Calculated properties

ordered SnSe0.5Te0.5, atomically thin sheet, +2% biaxial strain in its plane
functional: HSE06@PBE
calculated lowest direct bandgap: 1.213 eV

hafnium(IV) oxide (P42/nmc)
functional: GW (G0W0 from LDA)
calculated lowest direct bandgap: 6.635 eV
observed: HfO2 (monoclinic, P21/c): smallest direct gap = 5.61 eV (powder, 300 K, diffuse reflectance)

BaGa2HfO6 (I-42m)
functional: PBE0@PBE
calculated lowest direct bandgap: 5.068 eV

SiC7 (P-43m), -1% biaxial strain in the (001) plane
functional: GW (G0W0 from PBE)
calculated lowest direct bandgap: 3.866 eV

spinel cadmium indium oxide (Fd-3m)
functional: HSE06@PBE
calculated lowest direct bandgap: 2.522 eV

ordered Sc0.25In0.25Al0.5N (P4/mmm)
functional: HSEsol
calculated lowest direct bandgap: 2.135 eV

WMoS3Se (Cm)
functional: GFN1-xTB (tight binding)
remark: doubtful: it relaxed to a cell whose proportions differ from the given one's by over 8%
calculated lowest direct bandgap: 1.310 eV

B8 magnesium telluride, +2% biaxial strain in the (10-10) plane
functional: DFT (r2SCAN)
calculated lowest direct bandgap: 2.596 eV
observed: unstrained MgTe (F-43m): band gap = 3.5 eV (quoted in the Experimental column of Table 1)

rock-salt silver monochloride (Fm-3m)
functional: vdW-DF
calculated lowest direct bandgap: 3.059 eV
observed: smallest direct gap = 5.15 eV

ordered Ca0.5Sr0.5SnO3 (Amm2)
functional: DFT (PBE)
calculated lowest direct bandgap: 2.118 eV

ordered Na0.5Li0.5CuSe (Immm), +2% biaxial strain in the (001) plane, other dimensions held
functional: DFT (PBEsol)
calculated lowest direct bandgap: 0.859 eV

titanium(IV) oxide (P3121), on the lattice of GeO2
functional: r²SCAN+D3(BJ)-ATM
calculated lowest direct bandgap: 4.118 eV
observed: unstrained TiO2 (anatase, I41/amd): smallest direct gap = 3.5 eV

ordered Cd0.5Zn0.5Se (P3m1), at 6 GPa
functional: DFT (PBEsol)
calculated lowest direct bandgap: 0.827 eV
observed: Cd0.5Zn0.5Se (alloy, F-43m) at ambient pressure: band gap = 2.1 eV (experimental value quoted from Adachi's 2009 compilation)

HfZr2O6 (I4/mmm)
functional: DFT (PBE)
calculated lowest direct bandgap: 3.663 eV

rhombohedral KO3I (R3m)
functional: HSE06@PBE
calculated lowest direct bandgap: 3.539 eV
observed: KO3I (P1): optical gap = 4.02 eV (single crystal, 298 K, optical absorption edge)

ordered Hf0.5Ti0.5S2 (P2/m)
functional: hybrid DFT (HSE06)
remark: doubtful: the step to a band edge, which was taken from another method's bands, may not hold here
calculated lowest direct bandgap: 1.028 eV